Q: What does LDA give for RuIrNi (I4mm, tetragonal)?
A: The N(E) within ~0.2 eV of E_F is 1.308 states/eV per atom and the average Fermi velocity is 3.648 10⁵ m/s.

Q: What does PBE give for periclase (magnesia)?
A: The calculated band-gap energy is 4.49 eV.
Measurements on MgO (Fm-3m) find a band gap of 7.8 eV (rock-salt, approximate).

Task: estimate the PBEsol result for θ-tantalum mononitride (P-6m2, hexagonal).
Answer: bulk modulus K 365 GPa
Measurements on it find a bulk modulus of 351 GPa (powder, in situ high-pressure X-ray diffraction).

Q: What does r²SCAN+rVV10 give for D022 vanadium trialuminide?
A: The volume per atom is 14.4 Å^3/atom.